Calculated properties

formula	symmetry	case	expt.	method	enthalpy of formation [eV/atom]
MgMnO2	P4/mmm, no. 123	-	-	r2SCAN+U	-2.5
MgZn2MnO4	P3m1, no. 156	-	-	r2SCAN+U+rVV10	-2.1
FeIr3	Pm-3m	-	-	r²SCAN	-0.1
Cs2MgBr4	P21/c	-	-	HSEsol	-1.8
NaIF6	R-3, no. 148	-	-	HSE	-1.9
UO3 (uranic oxide)	P6_3/mmc, no. 194	treated as non-magnetic	UO3 (γ): formation enthalpy -1223.8 kJ/mol (298.15 K)	r2SCAN+U	-3.0
K3MnO3	P2_1/c, no. 14	-	-	r2SCAN+U	-1.7
NbNiAs2	Pnma, no. 62	-	-	GGA-PBE	-0.5
Cu3MnCr4O12	Im-3, no. 204	-	-	r²SCAN	-1.7
Mg2FeH4	Cmcm	-	-	r²SCAN	-0.2
NaCrTc2O6	Cm, no. 8	-	-	r2SCAN+U	-1.9
Ba2FeSbO6	Fm-3m, no. 225	-	-	HSE	-2.2
SrNi5	F-43m	-	-	r²SCAN	0.3
TaMoN2	P63/mmc	-	-	r²SCAN	-0.9
LuCo4B	P6/mmm, no. 191	-	-	r²SCAN	-0.2
NaIO3 (sodium iodate)	Pnma, no. 62	-	formation enthalpy -481.8 kJ/mol (298.15 K, National Bureau of Standards evaluation of thermochemical measurements)	GGA-PBE	-0.9
Li7Mn5As6	C222, no. 21	-	-	GGA-PBE	-0.4
Co2Al4Si	C2/m	-	-	r²SCAN	-0.3
Li4YAl8	I4/mmm, no. 139	-	-	GGA-PBE	-0.2
cubic spinel cupric chromite	-	-	CuCr2O4 (I41/amd): formation enthalpy -1293 kJ/mol (298 K)	GGA-PBE	-1.6
Tl2Hg3Se3S	Cc, no. 9	-	-	HSE06+D3	-0.3
Mg3Ni5Ga2H3	P4/mmm, no. 123	-	-	r²SCAN	-0.3
SmAg4In	P6_3mc, no. 186	-	-	r²SCAN	-0.3
huntite-type lanthanum ferroborate	-	-	-	r²SCAN	-2.4
Mn2RuPd9	P-3m1	-	-	r²SCAN	-0.2
K4CoO2F3	P4/nmm, no. 129	-	-	r²SCAN	-2.3
Sc2S3 (discandium trisulfide)	Fddd, no. 70	treated as non-magnetic	Sc2S3 (Fddd): formation enthalpy -1171.5 kJ/mol (298 K)	r²SCAN	-2.2
FeAsO4	F-43m	-	FeAsO4 (P21/c): formation enthalpy -899 kJ/mol (298.15 K, calorimetry)	r2SCAN+U	-1.4
Mg2NiRh	Fm-3m	-	-	r²SCAN	-0.3
NbVO3F3	C2, no. 5	-	-	r2SCAN+rVV10	-2.9
Tl2PtBrCl3	Amm2	-	-	r2SCAN+rVV10	-0.9
DyCuGe2	Cmcm, no. 63	-	-	r²SCAN	-0.6